* Na6PBi in R-3m, +2.4% biaxial strain in the (0001) plane: PBEsol lattice strain perpendicular to the (0001) planes -0.296 %
* SnWO5 in Pmn21, biaxially strained by -3% in the (001) plane, cell otherwise fixed: PBE (remark: doubtful) energy relative to the unstrained structure 36.03 meV atom⁻¹
* ordered Si0.5Ge0.5 in Pm, -1% [001] uniaxial strain: HSEsol calculated energy gap 0.80 eV; vs lab value: Si0.5Ge0.5 (alloy, amorphous): optical gap = 1.45 eV (film, hydrogenated a-Si,Ge:H, about 50 at.% Ge, glow discharge, Tauc plot)
* matlockite-type BaFBr: PBEsol lowest zone-centre optic mode frequency (negative when imaginary) 73.54 cm^-1, mean clamped-ion dielectric constant 3.376, directionally averaged long-wavelength refractive index 1.837, birefringence (ne − no) -0.024; vs lab value: refractive index = 1.738 (powder, at 589 nm, in the basal plane, grain immersion in white light)
* RuAs4 in P-1: HSE06 calculated Eg (direct) 1.431 eV
* Pb2BiTaO6 in Fm-3m: SevenNet-l3i5 (machine-learned potential) lowest zone-centre optic mode frequency (negative when imaginary) -203.5 cm^-1
* VAs2 in P6222: PBEsol ΔEf -0.08 eV atom⁻¹
* Ti2RuNiSi2 in P21/m: PBE density of states within about 0.4 eV of the Fermi energy 0.710 states/eV per atom, GH 86.44 GPa, VRH Young's modulus 223.7 GPa